DFT results

Task: estimate the PBEsol result for rhombohedral Al4C3 (R-3m) (+3% biaxial strain parallel to (11-20)) (remark: without LO-TO splitting).
Answer: highest phonon wavenumber at q = 0 (without LO–TO splitting) 784 cm-1
As measured, Al4C3 (R-3m) has a highest zone-centre phonon of 864 cm⁻¹ (the highest of six Raman-active modes, at room temperature, by Raman spectroscopy, on a powder).

Task: estimate the SevenNet-0 (machine-learned potential) result for Al2O5Zn2 (P63/mmc) (remark: without LO-TO splitting).
Answer: highest phonon wavenumber at q = 0 (without LO–TO splitting) 692 cm-1

Task: estimate the PBE result for In2Te5 (I4/m) (remark: without LO-TO splitting).
Answer: highest phonon wavenumber at q = 0 (without LO–TO splitting) 180 cm-1

Task: estimate the PBEsol result for AsCdIZn (R3m) (remark: without LO-TO splitting).
Answer: highest phonon wavenumber at q = 0 (without LO–TO splitting) 255 cm-1

Task: estimate the PET-OMAD-S (machine-learned potential) result for SeSnTe4Zn4 (Cm) (remark: without LO-TO splitting).
Answer: highest phonon wavenumber at q = 0 (without LO–TO splitting) 213 cm-1

Q: What does PET-OMat-S (machine-learned potential) give for Ba2O6TiZr (Fm-3m) (+1% biaxial strain parallel to (001)) (remark: without LO-TO splitting)?
A: The highest phonon wavenumber at q = 0 (without LO–TO splitting) is 731 cm-1.

Task: estimate the PBEsol result for SiTi (Cmmm) (+1.2% biaxial strain parallel to (100)) (remark: without LO-TO splitting).
Answer: highest phonon wavenumber at q = 0 (without LO–TO splitting) 354 cm-1

Task: estimate the LDA result for ZrTiO4 (I-4m2) (+1% biaxial strain in the (001) plane) (remark: without LO-TO splitting).
Answer: highest phonon wavenumber at q = 0 (without LO–TO splitting) 661 cm-1
When unstrained ZrTiO4 (zirconium titanate, Zr/Ti disordered, Pbcn) is measured, the highest zone-centre phonon is 790 cm⁻¹ (powder, Raman spectroscopy).

Q: What does PET-OMat-S+D3(BJ) (machine-learned potential) give for Zn2SeTe (P3m1) (+3% biaxial strain in the (0001) plane, other dimensions held) (remark: without LO-TO splitting)?
A: The highest phonon wavenumber at q = 0 (without LO–TO splitting) is 198 cm-1.

Task: estimate the PET-MAD-S 1.6 (machine-learned potential) result for Mg2Pb (P-3m1) (remark: without LO-TO splitting).
Answer: highest phonon wavenumber at q = 0 (without LO–TO splitting) 249 cm-1

Q: What does PBE give for TaFeSb (F-43m) (on the lattice of VFeSb) (remark: without LO-TO splitting)?
A: The highest phonon wavenumber at q = 0 (without LO–TO splitting) is 311 cm-1.

Q: What does SevenNet-l3i5 (machine-learned potential) give for AgNi (R-3m) (+1.5% [0001] uniaxial strain, lateral dimensions fixed) (remark: without LO-TO splitting)?
A: The highest phonon wavenumber at q = 0 (without LO–TO splitting) is 217 cm-1.

Q: What does r2SCAN give for Heusler Fe2SnTi (Fm-3m) (-2.4% biaxial strain parallel to (001)) (remark: without LO-TO splitting)?
A: The highest phonon wavenumber at q = 0 (without LO–TO splitting) is 300 cm-1.

Q: What does revPBE give for Si7Sn (P-43m) (+1% biaxial strain parallel to (001)) (remark: without LO-TO splitting)?
A: The highest phonon wavenumber at q = 0 (without LO–TO splitting) is 461 cm-1.

Task: estimate the GFN1-xTB (tight binding) result for 2H-Ge (remark: without LO-TO splitting).
Answer: highest phonon wavenumber at q = 0 (without LO–TO splitting) 232 cm-1
Measurements on it find a highest zone-centre phonon of 299 cm⁻¹ (4-layer polytype, powder, Raman).

Task: estimate the LDA result for Hg2ZnTe3 (Imm2) (-0.75% biaxial strain in the (010) plane) (remark: without LO-TO splitting).
Answer: highest phonon wavenumber at q = 0 (without LO–TO splitting) 184 cm-1

Q: What does PBE give for AgCrS2 (R3m) (remark: without LO-TO splitting)?
A: The highest phonon wavenumber at q = 0 (without LO–TO splitting) is 362 cm-1.

Task: estimate the PBEsol result for BiCuCoSn (P3m1) (remark: without LO-TO splitting).
Answer: highest phonon wavenumber at q = 0 (without LO–TO splitting) 227 cm-1

Task: estimate the PBE+D3(BJ) result for Al4SSe2Te (P3m1) (remark: without LO-TO splitting).
Answer: highest phonon wavenumber at q = 0 (without LO–TO splitting) 460 cm-1

Task: estimate the SevenNet-l3i5 (machine-learned potential) result for NbSi4Ti (F222) (remark: without LO-TO splitting).
Answer: highest phonon wavenumber at q = 0 (without LO–TO splitting) 433 cm-1

Task: estimate the PBEsol result for BaO6PbSn2 (Amm2) (-1% biaxial strain parallel to (001)) (remark: without LO-TO splitting).
Answer: highest phonon wavenumber at q = 0 (without LO–TO splitting) 724 cm-1

Task: estimate the WC result for a free-standing 2D crystal of SSeSn2 (remark: without LO-TO splitting).
Answer: highest phonon wavenumber at q = 0 (without LO–TO splitting) 269 cm-1

Q: What does PET-OMat-S (machine-learned potential) give for NiS2Zn (C2/m) (remark: without LO-TO splitting)?
A: The highest phonon wavenumber at q = 0 (without LO–TO splitting) is 364 cm-1.

Q: What does PET-OMat-S+D3(BJ) (machine-learned potential) give for Ga2SeTe (P-6m2) (at 2 GPa) (remark: without LO-TO splitting)?
A: The highest phonon wavenumber at q = 0 (without LO–TO splitting) is 300 cm-1.